DFT results

1. ordered LiAl0.5Ga0.5O2 (Pc): r2SCAN average distance between Ga and its 4 nearest neighbours 1.854 angstrom, average distance between Al and its 4 nearest neighbours 1.767 angstrom
2. ordered SrHf0.5Ti0.5O3 (I4/m): SevenNet-l3i5 (machine-learned potential) highest zone-center phonon frequency of the computed cell 797.4 1/cm
3. hexagonal close-packed nickel, (0001) facet, 16.1 Å film: EAM (force field) E_surf 1.7 J/m^2; vs lab value: Ni (Fm-3m): mean surface energy = 1.81 J/m² (solid at melting point)
4. sulvanite-type copper tantalum selenide: rev-vdW-DF2 m_h* (harmonic average over directions) 0.616 m₀
5. dimanganese antimonide (P4/nmm), (100) facet, 5.8 Å film: PBEsol (remark: not the ground state) average nearest-neighbor distance 2.562 angstrom, distance between the top and bottom atomic planes of the slab 4.048 angstrom, smallest interatomic separation 2.473 angstrom
6. Li2PtSb (F-43m): PBE cell parameter a 6.356 angstrom, density ρ 8.557 g/cc, average nearest-neighbor distance 2.752 angstrom, smallest interatomic separation 2.752 angstrom
7. yttrium monoaluminate (R-3c), (11-20) facet, 5.3 Å film: PBEsol calculated energy gap 4.0 eV
8. YSc2N3 (Pmmm): PBE cell parameter a 3.291 angstrom, length of lattice vector b 4.666 angstrom, c lattice constant 9.892 angstrom, density ρ 4.828 g/cc, average nearest-neighbor distance 2.302 angstrom, average distance between Sc and its 6 nearest neighbours 2.318 angstrom
9. BeGeAs2 (I-42d): PET-OMat-S (machine-learned potential) bulk elastic modulus 67 GPa
10. alpha-quartz SiO2 (P3221), (10-10) surface, 7.1 Å film: LAK (remark: doubtful: the cell's symmetry or starting geometry may have kept it from a lower structure) calculated lowest direct bandgap 2.661 eV; vs lab value: bulk SiO2 (P42/mnm): optical gap = 8.75 eV (single crystal, 290 K, optical absorption threshold)
11. SrZn2Ag (P4/mmm), (110) facet, 9.7 Å film: PBE+D3 density of states within about 0.2 eV of the Fermi energy 0.558 states/eV per atom
12. Ni2CuZn (Fm-3m), (110) facet, 6.1 Å film: PBEsol (remark: doubtful) density of states within about 0.2 eV of the Fermi energy 0.737 states/eV per atom